How well do first-principles methods describe Li2V6O15 (C2/m)?

Volume: calculated: r²SCAN+U 11.32 Å³/atom | expt.: 11.55 Å³/atom (diffraction)